Calculated properties

| Crystal | Symmetry | Theory | Result | measured |
|---|---|---|---|---|
| tetragonal LiScO2 (lithium scandium oxide) | I41/amd | r2SCAN+rVV10 | E_f -3.29 eV per atom | - |
| tetragonal Na4IrO4 | I4/m | r²SCAN | density 4.87 g/cm^3; decomposition energy ΔE_d (compound minus competing phases) -36 meV per atom; cohesive energy 3.97 eV per atom | - |
| trigonal Ba3Ti3O6(BO3)2 | P31m | r²SCAN | volume per atom 12.9 Å3/atom | Ba3Ti3O6(BO3)2 (P-62m): volume 13.03 Å³/atom (diffraction) |
| KAgF3 | Pnma | HSE06 | volume per atom 16.6 Å3/atom | volume 16.09 Å³/atom (293 K, diffraction) |
| rhombohedral Rb2BrCl | R-3m | r2SCAN+rVV10 | E_f -2.13 eV per atom | - |
| tetragonal CsTlI4 | I4/mcm | r2SCAN+rVV10 | density 4.70 g/cm^3; cohesive energy 2.18 eV per atom | - |
| NaCl-type mercury(II) sulfide | - | PBE | density 8.96 g/cm^3; decomposition energy ΔE_d (compound minus competing phases) 186 meV per atom; cohesive energy 1.59 eV per atom; N(E_F) 0.58 per eV per atom | HgS (phase not stated): density 7.73 g/cm³, cohesive energy 391 kJ/mol (heats of formation) |
| orthorhombic Lu3B16 | Amm2 | r²SCAN | total magnetic moment per atom 0.00 Bohr magnetons per atom | - |
| tetragonal CsBe4As3 | P4/mmm | r2SCAN+rVV10 | volume per atom 18.6 Å3/atom | - |
| rhombohedral V5W5Ge2C8 | R3m | r²SCAN | volume per atom 10.8 Å3/atom | - |
| RaWO4 | I41/a | DD-r2SCANH with spin-orbit coupling | calculated E_gap 8.00 eV | - |
| rhombohedral RbIrS2 | R-3m | PBE | calculated minimum direct band gap 1.34 eV | - |
| Ni2In-type dirubidium sulfide | P63/mmc | r2SCAN+rVV10 | density 3.55 g/cm^3; decomposition energy ΔE_d (compound minus competing phases) 29 meV per atom; cohesive energy 2.78 eV per atom | Rb2S (Fm-3m): density 2912 kg/m³ (298 K), cohesive energy 191.1 kcal/mol (experimental atomization energy per formula unit) |
| orthorhombic Cs2Pt3Se4 | Fmmm | PBE | E_f -0.72 eV per atom | - |
| monoclinic NaNbV2O8 | P21/m | r2SCAN+rVV10 | bulk modulus 57 GPa | - |
| trigonal Li7Pt2As3 | P-3m1 | r²SCAN | volume per atom 14.4 Å3/atom | - |
| orthorhombic Rb5Au3O2 | Pbam | r2SCAN+rVV10 | volume per atom 28.9 Å3/atom | volume 29.92 Å³/atom (diffraction) |
| rhombohedral LiUO3 | R3c | r²SCAN | calculated minimum direct band gap 1.58 eV | - |
| orthorhombic CuHgSCl | Pmma | r2SCAN+D3 | density 6.22 g/cm^3; decomposition energy ΔE_d (compound minus competing phases) 17 meV per atom | CuHgSCl (orthorhombic): density 6.16 g/cm³ (295 K, calculated from X-ray cell) |
| rhombohedral Cs3Ba2SbBr4 | R-3m | r²SCAN | E_f -1.93 eV per atom | - |
| monoclinic Ag2CuSbS3 | Cc | HSE06 | calculated E_gap 1.46 eV | - |
| Cs3Mn4P3Cl2 | P4/mmm | r²SCAN | total magnetic moment per atom 0.00 Bohr magnetons per atom | - |
| double perovskite Ba2ScTaO6 | - | r²SCAN | energy release (−ΔE) on reactive uptake of CO2 1.31 eV per molecule; CO2 uptake by weight in the first reaction step 11.1 % | - |
| hexagonal KCrI2F2 | P-62m | r2SCAN+U | density 3.99 g/cm^3; decomposition energy ΔE_d (compound minus competing phases) 67 meV per atom | - |